Calculated properties

When LiTaO₃ (lithium tantalate) (Cmcm) (-3% (100) biaxial strain) is calculated with DFT-PBE, the calculated band gap is 3.8 eV. Experimentally, unstrained LiTaO3 (R3c) has a band gap of 4.53 eV (powder, diffuse reflectance).
We ran HSE06@PBE on YTaS₄ (C2/c) and found that its calculated band gap is 1.5 eV.
We ran SCAN on Mg2STe (P3m1) (+1% biaxial strain in the (11-20) plane) and found that its calculated band gap is 2.0 eV.
When hexagonal gallium phosphide (+4.5% (112̄0) biaxial strain, out-of-plane dimension fixed) is calculated with GW (G0W0@PBE), the calculated band gap is 1.6 eV. When GaP (P63mc) is measured, the band gap is 2.19 eV (nanostructure, film, 10 K, photoluminescence excitation).
When In₂SeS (P3̄m1) (-0.5% (0001) biaxial strain) is calculated with rVV10, the calculated band gap is 0.5 eV.
We ran GW (G0W0@PBE) on HfZrSi₂O₈ (Amm2) (at 6 gigapascals) and found that its calculated band gap is 4.2 eV.
When PbZnSe2 (P3m1) is calculated with HSE06@PBE, the calculated band gap is 1.0 eV.
When PbZrO₃ (PZO) (I4/m) is calculated with HSE06@PBE, the calculated band gap is 3.5 eV.
When tausonite (STO) (+2% (001) biaxial strain) is calculated with DFT-HSE06, the calculated band gap is 3.2 eV. Experiment gives unstrained SrTiO3 (Pm-3m) a band gap of 3.2 eV (bulk).
When W₂TiVO₈ (Immm) is calculated with DFT-HSE06 (remark: not the ground state), the calculated band gap is 0.0 eV.
When Co₃NiCu₄ (C2) is calculated with PW91, the calculated band gap is 0.0 eV.
We ran DFT-PBE on Ga2Al3P5 (I-4m2) (at 1.5 GPa) and found that its calculated band gap is 1.6 eV.
We ran DFT-HSE06 on AlB5P6 (P-6m2) and found that its calculated band gap is 1.0 eV.
We ran GW (G0W0@PBE) on anatase TiO2 (I41/amd) and found that its calculated band gap is 3.5 eV. In experiments on it, the optical gap is 3.2 eV (the edge, not the first allowed direct transition, at room temperature, by optical absorption).
We ran DFT (LDA) on LaCu₅ (P6/mmm) (in the unit cell of LaCo₅) and found that its calculated band gap is 0.0 eV. As measured, unstrained LaCu5 (Haucke compound, P6/mmm) has a band gap of 0 eV (a metal, no gap).
When WC (tungsten carbide) (Cmcm) (under uniaxial strain of -3.6% in the [100] direction) is calculated with DFT-PBEsol, the calculated band gap is 0.0 eV. Experiment gives unstrained WC (P-6m2) a band gap of 0 eV (a metal, no gap).
We ran DFT-PBEsol on WZ gallium arsenide (under uniaxial strain of +0.75% in the [0001] direction) and found that its calculated band gap is 0.3 eV. Experimentally, unstrained GaAs (zincblende, F-43m) has a band gap of 1.4 eV.
When SrSnO2 (P21/m) is calculated with PW91, the calculated band gap is 1.8 eV.
When SnO2 (P6222) is calculated with RPBE, the calculated band gap is 2.1 eV. Experimentally, SnO2 (P42/mnm) has a band gap of 3.47 eV (298 K).
When Cd₂ZnTe₃ (I4̄m2) (at 3 gigapascals) is calculated with HSE06@PBE, the calculated band gap is 1.9 eV.
When CaLaAlO4 (I4mm) is calculated with DFT-PBEsol, the calculated band gap is 3.0 eV.
When WO3 (Pm-3m) (+2% uniaxial strain along [001], other dimensions held) is calculated with HSE06@PBE, the calculated band gap is 2.1 eV. In experiments on WO3 (P21/c), the band gap is 2.7 eV (n-type).
When FeI2 (P-3m1) (+2% uniaxial strain along [11-20], other dimensions held) is calculated with DFT (LDA), the calculated band gap is 0.0 eV.
We ran DFT-PBE on MgZnO₂ (P4/mmm) (-2.25% (100) biaxial strain) and found that its calculated band gap is 1.5 eV. When MgZnO2 (alloy, P63mc) is measured, the band gap is 4.5 eV (film).